DFT results

At the PBEsol level, Cd3Na2Te4 in P-43m, cubic (pressure: 1 GPa) (remark: without LO-TO splitting) shows a highest zone-center phonon frequency of 237 cm-1. According to PBE+D3(BJ), NaCsF2 in R-3m, rhombohedral (remark: without LO-TO splitting) has a highest zone-center phonon frequency of 266 cm-1. At the AM05 level, rock-salt TiN (remark: without LO-TO splitting) shows a highest zone-center phonon frequency of 536 cm-1. According to PBEsol, cubic spinel Ge3N4 (+1.5% equibiaxial strain in (001), other strain components zero) (remark: without LO-TO splitting) has a highest zone-center phonon frequency of 787 cm-1. Experimentally, unstrained Ge3N4 (Fd-3m) has a highest zone-centre phonon of 856 cm⁻¹ (powder, Raman spectroscopy). At the PBEsol level, Si2N2O in Cmc21, orthorhombic ([001] axis strained uniaxially by +1%) (remark: without LO-TO splitting) shows a highest zone-center phonon frequency of 1060 cm-1. At the SevenNet-0 (machine-learned potential) level, HfAl2SrO6 in Imm2, orthorhombic (remark: without LO-TO splitting) shows a highest zone-center phonon frequency of 762 cm-1. At the PBEsol level, Y2ScInN4 in C2/m (+2.4% uniaxial strain along [001], other dimensions held) (remark: without LO-TO splitting) shows a highest zone-center phonon frequency of 553 cm-1. At the revPBE level, RbOH in Cmcm (+2% biaxial strain in the (001) plane) (remark: doubtful: it relaxed to a cell whose proportions differ from the given one's by over 8%; without LO-TO splitting) shows a highest zone-center phonon frequency of 3602 cm-1. At the PBEsol level, magnesite (MgCO3) in R-3c, rhombohedral (remark: without LO-TO splitting) shows a highest zone-center phonon frequency of 1444 cm-1. Experiment gives MgCO3 (R-3c) a highest zone-centre phonon of 1446 cm⁻¹ (single crystal, Raman). At the MACE-MPA-0 (machine-learned potential) level, ScSb2FeO6 in R3m, rhombohedral (remark: without LO-TO splitting) shows a highest zone-center phonon frequency of 664 cm-1. According to MACE-MPA-0 (machine-learned potential), rock-salt GaN (remark: without LO-TO splitting) has a highest zone-center phonon frequency of 137 cm-1. Measurements on GaN (F-43m) find a highest zone-centre phonon of 552 cm⁻¹. At the r2SCAN level, fluorite CdF2 (remark: without LO-TO splitting) shows a highest zone-center phonon frequency of 319 cm-1. Experiment gives CdF2 (Fm-3m) a highest zone-centre phonon of 315 cm⁻¹ (300 K, Raman scattering). At the r2SCAN level, Hg2La in P6/mmm, hexagonal (-3% biaxial strain parallel to (0001)) (remark: without LO-TO splitting) shows a highest zone-center phonon frequency of 137 cm-1. According to vdW-DF-cx, TiS2 in P-3m1 (remark: without LO-TO splitting) has a highest zone-center phonon frequency of 374 cm-1. At the GFN1-xTB (tight binding) level, AlIn4P5 in R3m, rhombohedral (remark: without LO-TO splitting) shows a highest zone-center phonon frequency of 372 cm-1. At the PBE level, AlGaCo2 in P4/mmm, tetragonal (remark: without LO-TO splitting) shows a highest zone-center phonon frequency of 351 cm-1.